Calculated properties

Fr3(HSeO4)(SeO4) (Cm)
functional: DFT (r2SCAN)
volume: 20.7 Å³/atom

Ba4CuNb3O12 (Im-3m)
functional: DFT (r2SCAN)
volume: 14.0 Å³/atom

Fe2Rh5Pt (I4/mmm)
functional: DFT (r2SCAN)
volume: 13.7 Å³/atom

SrCu6Ga6 (Immm)
functional: DFT (r2SCAN)
volume: 14.8 Å³/atom

CrFe (Cmme)
functional: DFT (r2SCAN)
volume: 11.4 Å³/atom

CuRhCl4 (P-1)
functional: r²SCAN+rVV10
volume: 20.2 Å³/atom

C7H11Cl3O (P-1)
functional: r²SCAN+rVV10
volume: 10.6 Å³/atom
experiment: volume = 11.51 Å³/atom (180 K, diffraction)

Y3NiZn3Ge2 (P-62m)
functional: DFT (r2SCAN)
volume: 18.9 Å³/atom